crystal & space group & case & method & remark & result & measured \\
\hline
Ba1 H6 Mg1 Sr1 & P3m1, No. 156 & - & HSE06 & - & calculated minimum direct band gap 4.005 eV; arithmetic mean of the Voigt and Reuss shear moduli 34.50 GPa; VRH Young's modulus 81.43 GPa; C11 93.02 GPa; C12 15.33 GPa; C13 21.47 GPa & - \\
ordered NiS$_{0.5}$Se$_{0.5}$ & P$\bar{4}$m2, No. 115 & - & WC & - & calculated energy gap 0.0 eV & - \\
NiCu2Sn4 & R-3m & - & r2SCAN & - & volumetric mass density 8.052 g/cm³; average nearest-neighbor distance 2.582 angstrom; cell parameter a 4.208 angstrom; lattice constant c 26.66 angstrom; mean bond length between the Ni site and its 8 nearest neighbours 2.617 angstrom & - \\
graphite (C) & P6$_{3}$/mmc, No. 194 & - & vdW-DF3-opt2 & - & volume 9 Å³/atom & volume 8.82 Å³/atom (diffraction) \\
NbWRu2Rh2 & Imm2 & on the lattice of NbWRu2Co2 & HSE06 & - & electronic DOS in a window of about ±0.2 eV centered on the Fermi energy 0.894 states/eV per atom & - \\
Sc3ZnN & Cmcm & - & vdW-DF2 & doubtful: it includes the strain energy of another functional's geometry & heat of formation -0.9 eV atom⁻¹ & - \\
ordered Mg$_{0.5}$Zn$_{0.5}$Se & P1, No. 1 & - & SG4 & - & calculated energy gap 1.8 eV & - \\
C$_{6}$H$_{12}$N$_{2}$O$_{4}$Sn & C2/c, No. 15 & - & rVV10 & - & volume 10 Å³/atom & - \\
As4 Bi1 La5 & I4/mmm, No. 139 & -3% [110] uniaxial strain, lateral dimensions fixed & v2-sregTM & - & reflectivity R(λ = 589 nm) 33.97 %; real part of the complex refractive index at 589 nm 3.079; k (589 nm) 1.419; real part of the complex refractive index at 193 nm 1.346; k (193 nm) 2.190 & - \\
Ag1 V3 & Pm$\bar{3}$m, No. 221 & at a pressure of 7.5 GPa & r2SCAN+rVV10 & - & electronic DOS in a window of about ±0.2 eV centered on the Fermi energy 1.563 states/eV per atom; average Fermi velocity 2.538 10⁵ m/s & - \\
Ba1 Ge4 O9 & P321, No. 150 & - & r2SCAN+rVV10 & - & volume 13 Å³/atom & Ba1 Ge4 O9 (P3): volume 13.17 Å³/atom (diffraction) \\
orthorhombic antiperovskite Sr$_{3}$SiO & - & ε$_{biax}$ = +1.2% in the (001) plane & PBEsol & - & hole conductivity effective mass (directional harmonic mean) 0.189 mₑ; strain energy E$_{s}$ 1.967 meV/atom; mean biaxial stress (tension positive) 1.079 GPa & - \\